DFT results

Calculations on terbium yttrium cobalt carbide (Tb₂YCo₁₃C₂) in No. 191 with DFT-PBE yield a mean atomic volume of 12.6 A^3/atom.
With WC, we obtain for FeCo3PdNi3 in P-4m2 (remark: doubtful: it includes the strain energy of another functional's geometry) a ΔEf of 0.02 eV atom⁻¹.
With DFT-PBE, we obtain for Hf₂CSi in No. 166 (pressure: 4 GPa) a mean atomic volume of 15.3 A^3/atom.
Calculations on CuGaS2 in P4/mmm (-2.4% uniaxial strain along [001], other dimensions held) with PBE+D3(BJ) yield an average nearest-neighbor distance of 2.410 angstrom, a minimum first-shell distance around Cu of 2.410 angstrom and a maximum distance from Cu to its first-shell neighbors of 2.507 angstrom.
Calculations on MoZrCN in No. 164 (+1.5% equibiaxial strain in (0001)) with DFT-PBEsol yield a lattice strain Δd/d0 of the (0001) planes of -1.215 %.
Calculations on low quartz (silicon(IV) oxide) (-1% equibiaxial strain in (0001)) with DFT (LDA) yield a calculated smallest direct gap of 6.082 eV. Measurements on unstrained SiO2 (P42/mnm) find an optical gap of 8.75 eV (single crystal, 290 K, optical absorption threshold).
With PET-OMat-S (machine-learned potential), we obtain for zirconium titanium germanide (Zr₃Ti₂Ge₃) in No. 193 a ΔEf of -0.81 eV atom⁻¹.
With MACE-MPA-0 (machine-learned potential), we obtain for ordered Ta₀.₅Nb₀.₅C in No. 187 (P-6m2 ordering, 100% unlike pairs) an energy relative to the P-6m2 ordering with 33% unlike pairs of 6.768 meV/atom.
Calculations on ordered W₀.₅Mo₀.₅N in No. 156 (P3m1 ordering, 12% unlike pairs) with DFT-PBEsol yield a mean atomic volume of 9.9 A^3/atom.
With hybrid DFT (HSE06), we obtain for ordered W₀.₅Mo₀.₅SeTe in No. 187 a calculated smallest direct gap of 0.889 eV.
With DFT-PBEsol, we obtain for an isolated sheet of BiSc₂SbSe₄Te₂ (isotropic in-plane strain of +2%) a directionally averaged hole effective mass (harmonic mean) of 0.399 m_0, a strain energy of 5.838 meV/atom and an average in-plane stress (tensile positive) of 1.659 N/m.
With DFT-PBEsol, we obtain for Na₆SbBi in No. 187 (ε_[0001] = +1%, uniaxial) a mean atomic volume of 29.9 A^3/atom.
With RPBE, we obtain for fcc gold (pressure: 7.5 GPa) a mean density of states in a window of roughly ±0.2 eV centred on EF of 0.279 states/eV per atom and a mean Fermi speed of 13.84 10⁵ m/s.
With MACE-MPA-0 (machine-learned potential), we obtain for CuAl₂ (copper dialuminide) in No. 139 a ΔEf of -0.09 eV atom⁻¹. In experiments on CuAl2 (I4/mcm), the formation enthalpy is -9.75 kcal/mol, or -0.141 eV/atom (298 K).
Calculations on fcc palladium with DFT-PBE yield a mean atomic volume of 15.3 A^3/atom. As measured, Pd (Fm-3m) has a volume of 14.71 Å³/atom (diffraction).
With DFT-PBE, we obtain for PdAu intermetallic in No. 166 a mean atomic volume of 16.6 A^3/atom.